Calculated properties

We ran WC on CoFe (P6̄m2, #187) (remark: doubtful: a missing or small moment may come from starting with too little spin, or none) and found that its formation enthalpy is 0.1 eV atom⁻¹.
We ran r2SCAN+rVV10 on Zr2Ru2AsP (P-6) (remark: doubtful: it includes the strain energy of another functional's geometry) and found that its formation enthalpy is -1.1 eV atom⁻¹.
We ran RPBE+D3 on SrPbO₃ (Cmcm, #63) (remark: doubtful: it includes the strain energy of another functional's geometry) and found that its formation enthalpy is -1.7 eV atom⁻¹. As measured, SrPbO3 (Pnma) has a formation enthalpy of -1.968 eV/atom (powder, 298.15 K, isoperibol solution calorimetry in 6M HCl).
When ordered PbS₀.₃₇₅Se₀.₆₂₅ (P2/m, #10) is calculated with MACE-MPA-0 (machine-learned potential), the formation enthalpy is -0.6 eV atom⁻¹.